LaGa₃ (Pmmn, #59) was studied in PBEsol, where its DOS within ~0.2 eV of E_F equals 0.270 states/eV per atom, its Voigt–Reuss–Hill shear modulus equals 31.30 GPa, its aggregate Young's modulus Y (VRH) equals 81.91 GPa, its ν (Hill average) equals 0.308, its polycrystalline longitudinal sound velocity equals 4.040 km s⁻¹ and its polycrystalline transverse sound velocity equals 2.126 km s⁻¹.
ordered In₀.₅Ga₀.₅P (R3m, #160) was studied in HSE06, where its theoretical E_g (direct) equals 1.588 eV. When In0.5Ga0.5P (alloy, F-43m) is measured, the band gap is 1.9 eV (295 K).
Within GAM, ordered In₀.₇₅Ga₀.₂₅P₀.₇₅As₀.₂₅ (Amm2, #38) is found to have a volume of 25.9 Å^3/atom.
B₃As₂Sb (I-4m2, #119) (under biaxial strain of +1% in the (001) plane) was studied in PBEsol+D3(BJ), where its theoretical E_g (direct) equals 0.844 eV.
In₂MnCdF₆ (Fm-3m, #225) (with the lattice vectors of In₂MnZnF₆) was studied in MACE-MPA-0 (machine-learned potential) (remark: without LO-TO splitting), where its top zone-centre optical mode equals 511 cm-1.
Within PBEsol, BaInSiH (P3m1, #156) is found to have a single-crystal elastic constant C33 of 50.71 GPa, a single-crystal elastic constant C44 of 38.81 GPa, a ν (Hill average) of 0.198, a polycrystalline longitudinal sound velocity of 4.216 km s⁻¹, a polycrystalline transverse sound velocity of 2.588 km s⁻¹ and a θ_D from elastic constants of 302.4 K.
Within vdW-DF-cx, BaSiF₆ (Fm-3m, #225) (under biaxial strain of +4.5% in the (001) plane) is found to have an E_strain of 27.28 meV/atom and an average in-plane normal stress (+ tensile, − compressive) of 4.147 GPa.
V₅Al (P4/mmm, #123) was studied in PET-OMat-S (machine-learned potential), where its lowest optical-branch frequency at the BZ center (negative for an imaginary mode) equals 95.09 cm-1.